Calculated properties

At the rVV10 level, C6H18SSi2 (C2/c, No. 15) (at 6 GPa) shows a V/N of 8 A^3/atom. Experiment gives C6H18SSi2 (C2/c) at ambient pressure a volume of 10.43 Å³/atom (100 K, diffraction).

According to PBEsol, Ag4Bi (C2/m) has a V/N of 19 A^3/atom.

According to PBEsol, LuGa2Al2 (I4/mmm, No. 139) ((001) in-plane biaxial strain of +2%) has a V/N of 19 A^3/atom.

According to r2SCAN, BaSrNiVO6 (F-43m) has a V/N of 12 A^3/atom.

According to r2SCAN, CuMoF6 (R-3, No. 148) has a V/N of 13 A^3/atom.

According to HSE06, Ag9Al5Cd (R3) has a V/N of 19 A^3/atom.

At the r2SCAN level, Pt8Sn (I4/mmm, No. 139) ((110) in-plane biaxial strain of +0.8%) shows a V/N of 16 A^3/atom.

At the PBEsol level, CeCuHf2N4 (Cmcm, No. 63) ((001) in-plane biaxial strain of +0.8%) shows a V/N of 12 A^3/atom.

At the PBEsol level, Sr2Pd4As3 (I-4m2, No. 119) ((001) in-plane biaxial strain of +1%) shows a V/N of 21 A^3/atom.

According to PBEsol, HfTiCu (P4/nmm, No. 129) ((110) in-plane biaxial strain of -0.75%) has a V/N of 16 A^3/atom.

According to HSE06, ThSi2-type YSi2 (I41/amd) has a V/N of 19 A^3/atom. Measurements on YSi2 (P6/mmm) find a volume of 17.71 Å³/atom (diffraction).

According to vdW-DF2, Ti2PSn (P6_3/mmc, No. 194) has a V/N of 20 A^3/atom.

According to r2SCAN, CoPt5 (C2/m) (at 16 GPa) has a V/N of 14 A^3/atom.

According to MACE-MPA-0 (machine-learned potential), AgGe2Te3 (C2/m) (C2/m order) has a V/N of 26 A^3/atom.

According to r2SCAN, IrGe4 (P3121) (-1.5% biaxial strain in the (0001) plane) has a V/N of 17 A^3/atom.

At the r2SCAN+D3(BJ) level, MnPtO4 (C2/m, No. 12) shows a V/N of 11 A^3/atom.

At the EAM (force field) level, AuPd4 (Immm, No. 71) shows a V/N of 15 A^3/atom.

According to PET-OMat-S (machine-learned potential), FeBi2F8 (C2/m, No. 12) ((001) in-plane biaxial strain of +1%) has a V/N of 15 A^3/atom.

At the PBEsol level, Sr3Cu2Zn2As4 (P-3m1, No. 164) ((0001) in-plane biaxial strain of -1.2%) shows a V/N of 22 A^3/atom.

According to r2SCAN, Ag2CuSn (P3m1, No. 156) has a V/N of 18 A^3/atom.

According to PET-OMAD-S (machine-learned potential), Ta3W2Al6 (Cmmm, No. 65) has a V/N of 16 A^3/atom.

According to PET-OMat-S (machine-learned potential), YSc2Pb4 (Immm) (remark: doubtful: it relaxed to a cell whose proportions differ from the given one's by over 8%) has a V/N of 28 A^3/atom.

According to r2SCAN, SrLa2Te2F4 (I4/mmm, No. 139) (under uniaxial strain of +1% in the [001] direction) has a V/N of 21 A^3/atom.

According to PET-OMat-S (machine-learned potential), Ca2CoO3 (Immm, No. 71) has a V/N of 13 A^3/atom. In experiments on Ca2CoO3 (Cm), the volume is 19.71 Å³/atom (diffraction).